Computed values

TiRhCo2 [P4/mmm] | r2SCAN meta-GGA | calculated band gap 0.00 eV
ZrTi2S3Se3 [P3m1] | rVV10 | volume 22.3 Å³/atom
Ti [Fddd] | r2SCAN meta-GGA | volume 17.2 Å³/atom; vs measured: Ti (P63/mmc): volume = 17.66 Å³/atom (diffraction)
Pb3S2Se [P-3m1] | DFT (PBEsol) | shear modulus (Hill average) 32.14 GPa | Young's modulus (Hill average) 81.40 GPa | elastic constant C11 99.12 GPa | elastic constant C12 30.19 GPa | elastic constant C13 45.27 GPa
HfLiZn [P-6m2] | HSE06 hybrid DFT (remark: doubtful: it includes the strain energy of another functional's geometry) | formation energy 0.08 eV/atom
AgGaCl3Br [P1], -2% uniaxial strain along [100] | HSE06 hybrid DFT (remark: without LO-TO splitting) | highest zone-center phonon frequency 361 cm-1
NiBiTe [P3m1] | DFT-LDA | density of states within about 0.4 eV of the Fermi level 0.483 states/eV per atom
KGeNO [Pmmn] | MACE-MPA-0 (machine-learned potential) | lowest optical phonon at the zone centre (negative if imaginary) -423.2 cm⁻¹
Co2Fe3 [C2/m] | PBEsol+DMFT | largest lasting moment of a d shell in the paramagnet 1.999 μB | largest instantaneous moment of a d shell 2.460 μB
ZnHfN2 [P3m1], +1.5% uniaxial strain along [0001] | r2SCAN meta-GGA | lattice constant a 3.231 Å | lattice constant c 5.359 Å | density 9.320 g/cm³ | mean distance to the nearest neighbour 2.042 Å | shortest distance from Zn to its first shell of neighbours 1.953 Å | longest distance from Zn to its first shell of neighbours 2.148 Å
Sc2Pt4Cu2B [I4/mmm] | DFT (PBEsol) | density of states within about 0.2 eV of the Fermi level 0.557 states/eV per atom
AlN [Fm-3m], uniaxially strained by -0.8% along [111] | DFT (PBEsol) | calculated band gap 4.41 eV; vs measured: unstrained AlN (phase not stated): band gap = 6.2 eV (extrapolated to 0 K, Varshni fit)
W5Pb [Cmmm] | DFT (PBEsol) (remark: without LO-TO splitting) | highest zone-center phonon frequency 214 cm-1
Ta2NbSi [Ama2], -0.5% biaxial strain in the (010) plane | PET-MAD-S 1.6 (machine-learned potential) | volume 16.6 Å³/atom
MnCoGa [I4mm] | DFT (PBEsol) | volume 12.1 Å³/atom
FePb3SeTe3 [R3m] | SevenNet-l3i5 (machine-learned potential) (remark: not the ground state) | lowest optical phonon at the zone centre (negative if imaginary) 12.63 cm⁻¹
HfSn3Zr4N2 [Fmmm], on the lattice of HfTi3Zr4N2 | HSE03 | calculated band gap 0.00 eV
HfMo2O [Cmmm] | r2SCAN meta-GGA | density of states within about 0.2 eV of the Fermi level 0.622 states/eV per atom | mean Fermi velocity 4.114 10⁵ m/s | Drude plasma energy (mean over directions) 4.905 eV | resistivity times mean free path, ρλ (mean over directions) 10.44 10⁻¹⁶ Ω m²
PtZn3 [P6_3/mmc] | HSE06 hybrid DFT (remark: without LO-TO splitting) | highest zone-center phonon frequency 206 cm-1
ZrSi3C4 [R3m] | HSE06 hybrid DFT | calculated band gap 1.71 eV
ZrNiAl-type LaPdSn, uniaxially strained by +3% along [11-20] | DFT (PBEsol) | volume 23.5 Å³/atom
MgZn2P2 [P-3m1] | DFT (PBEsol) | hole mass (harmonic mean over directions) 0.280 m_e | shear modulus (Hill average) 42.96 GPa | Young's modulus (Hill average) 109.2 GPa | elastic constant C11 159.4 GPa | elastic constant C12 56.61 GPa
NiAu3 [I4/mmm] | r²SCAN+rVV10 | density of states within about 0.2 eV of the Fermi level 0.537 states/eV per atom | mean Fermi velocity 5.839 10⁵ m/s
PdPt [R-3m] | HSE06 hybrid DFT | volume 15.0 Å³/atom